Zr3Mo3Bi2 [R32, No. 155], -3% biaxial (0001) strain at constant perpendicular cell length / PBE (remark: doubtful) / average DOS within approximately ±0.2 eV of the Fermi level 0.572 states/eV per atom
Ga3AlN4 [Cm, No. 8], +1% biaxial strain parallel to (001) / PBE / longest Al–X distance (X = first-shell neighbor) 1.931 Å / out-of-plane strain ε⊥ for the (001) orientation -0.699 %
CPH6F, free-standing 2D crystal / PBEsol (remark: doubtful) / ionization energy 6.77 eV
InScNP [P3m1, No. 156], +2.25% biaxial strain parallel to (0001) / PBE / volume per atom 20.4 Å3/atom
MgV2C4O12 [C2, No. 5] / PBE+U / ΔHf -2.13 eV per atom
CaAgAs [P63/mmc], on the lattice of SrAgAs / LDA / single-crystal elastic constant C44 17.44 GPa / Hill-averaged Poisson ratio 0.265 / vL (polycrystal) 3.804 km/s / vt (polycrystal) 2.150 km/s / ΘD (elastic) 249.3 K [measured: unstrained CaAgAs (P-62m): Debye temperature 278 K (single crystal, calorimetric, low-temperature Cp/T fit with T^3 and T^5 terms)]
CdGeCl6, free-standing 2D crystal / SCAN / electron affinity χ 5.24 eV
LiMg2Tl [Fm-3m, No. 225] / PBE / calculated density 5.034 g/cc / mean NN distance 3.031 Å / lattice parameter a 7.000 Å / average of the 8 shortest interatomic distances from the Tl site 3.031 Å [measured: a = 6.837 Å (diffraction)]
K4V5O12 [P-3m1] / r2SCAN / computed band gap on the k-point mesh, which may exceed the true gap (0 if below 0.1 eV) 0.16 eV
NaBiSn2O6 [P4/mmm] / WC / ΔHf -1.44 eV per atom
TiWRu2 [P4/mmm, No. 123], -4.5% biaxial strain parallel to (001) / PBE / average DOS within approximately ±0.2 eV of the Fermi level 0.687 states/eV per atom / Fermi velocity averaged over the Fermi surface 5.130 10⁵ m/s / elastic strain energy 66.31 meV per atom / average in-plane normal stress (+ tensile, − compressive) -15.57 GPa
Mg2Br3I [P3m1, No. 156] / r2SCAN+rVV10 / volume per atom 28.4 Å3/atom